DFT results

MACE-MPA-0 (machine-learned potential) gives lanthanum pyrosilicate (La2Si2O7) in C2/m, monoclinic a volume per atom of 15.0 A^3/atom. Measurements on La2Si2O7 (P-1) find a volume of 13.17 Å³/atom (diffraction). GGA-PBEsol predicts that indium bismuth antimonide (In2Bi3Sb) in P-6m2, hexagonal (-1.5% [0001] uniaxial strain) (remark: doubtful: the k-mesh, or the interpolation on it, may be too coarse) has a volume per atom of 28.8 A^3/atom. r²SCAN gives PtCuZn4 intermetallic in C2/m, monoclinic a volume per atom of 13.6 A^3/atom. rev-vdW-DF2 gives Sn3Br4I2 in P-3m1, trigonal (-2% (0001) biaxial strain) a volume per atom of 35.7 A^3/atom. vdW-DF3-opt1 predicts that K2SrPbGe2O7 in P3 has a volume per atom of 17.6 A^3/atom. PET-MAD-S 1.6 (machine-learned potential) gives PaRu2In intermetallic in Fm-3m, cubic a volume per atom of 18.1 A^3/atom. OFR2 gives NiTeO in P4/nmm a volume per atom of 17.5 A^3/atom. MACE-MPA-0 (machine-learned potential) predicts that palladium platinum nickel germanide (PdPt2NiGe2) in P3m1, trigonal (+3% [1-100] uniaxial strain) has a volume per atom of 15.3 A^3/atom. PET-MAD-S 1.6 (machine-learned potential) predicts that MgTaCu4 intermetallic in F-43m, cubic (+0.75% (001) biaxial strain) has a volume per atom of 13.6 A^3/atom. r2SCAN+SOC gives In3Ag2Co2Sb3 in P3m1 a volume per atom of 21.3 A^3/atom. r²SCAN predicts that HfPd6Sn intermetallic in P4/mmm, tetragonal has a volume per atom of 15.9 A^3/atom. GAM predicts that SrMnSn intermetallic in P4/nmm, tetragonal (at p = 1.5 GPa) has a volume per atom of 28.5 A^3/atom. Experimentally, SrMnSn (P4/nmm) at ambient pressure has a volume of 27.89 Å³/atom (diffraction). PET-MAD-S 1.6 (machine-learned potential) predicts that CaYCu2Ga4 intermetallic in Amm2, orthorhombic has a volume per atom of 17.8 A^3/atom. rVV10 gives C6H14N2 in P21/c, monoclinic (+0.75% (001) biaxial strain) a volume per atom of 7.5 A^3/atom. As measured, unstrained C6H14N2 (P21/c) has a volume of 8.18 Å³/atom (220 K, diffraction). PET-MAD-S 1.6 (machine-learned potential) gives WNi5Al4 intermetallic in P4/mmm, tetragonal (+1.5% (001) biaxial strain) a volume per atom of 12.0 A^3/atom. GGA-PBEsol predicts that ZrTiIr intermetallic in Imma, orthorhombic (-0.5% (001) biaxial strain) has a volume per atom of 17.0 A^3/atom.